First-principles data

Compound, Symmetry, System, Functional, Remark, Result, expt.
Lu2Sn, P63/mmc, -, SevenNet-0 (machine-learned potential), without LO-TO splitting, ω_max(Γ) 109 1/cm, -
ordered Ni2Ge0.5Si0.5, P4/mmm, -, r2SCAN, -, D(E) averaged from about 0.2 eV below to about 0.2 eV above EF 0.367 states/eV per atom, -
Ag6 N2 O6 S1 Se1, R3, -, AM05, -, E_form -0.15 eV atom⁻¹, -
hexagonal Al4SiC4, -, +1.5% (0001) biaxial strain, HSE06, -, calculated direct band gap 2.635 eV; strain energy Es 7.442 meV per atom; avg. in-plane stress (+ = tension) 6.916 GPa, "unstrained Al4SiC4 (hexagonal wurtzite-type Al4SiC4, P63mc): smallest direct gap = 3.2 eV (phase modulated spectroscopic ellipsometry)"
Ba2CN2BrI, Cm, at 6 GPa, PBEsol, -, total (electronic + ionic) dielectric constant 7.8, -
Hg4 Mg1 Se4 Te2 Zn1, Cm, at 4 GPa, HISS, -, mean atomic volume 27.3 Å³ per atom, -
GaAlB2N4, Amm2, +1.6% biaxial strain in the (001) plane, r2SCAN, -, a-axis length 2.858 Å; b 5.711 Å; lattice parameter c 8.255 Å; ρ_calc 4.298 g cm⁻³; nearest-neighbor distance averaged over all atoms 1.709 Å; min. Al–1NN distance 1.852 Å, -
Cu2 La1 Mg1 P2, P-3m1, -, HSE06, -, bulk modulus B0 89 GPa, -
C1 Ge2 Sn3, I-4m2, uniaxial strain ∥ [001]: -2%, PBEsol, -, D(E) averaged from about 0.2 eV below to about 0.2 eV above EF 0.161 states/eV per atom; strain energy Es 2.019 meV per atom; tension-positive uniaxial stress -1.322 GPa, -
BaCrNiAs2, I-4m2, at 12 GPa, r2SCAN, -, D(E) averaged from about 0.2 eV below to about 0.2 eV above EF 0.275 states/eV per atom; spin polarization near EF 86.60 %; largest local spin magnetic moment μ_spin 2.556 μB, -
ordered Sr0.5Ca0.5HfO3, Imm2, -, HSE06, -, calculated direct band gap 5.757 eV, -
ordered CeMnSi0.75Ge0.25, I4mm, -, HSE06, -, E_form 0.02 eV atom⁻¹, -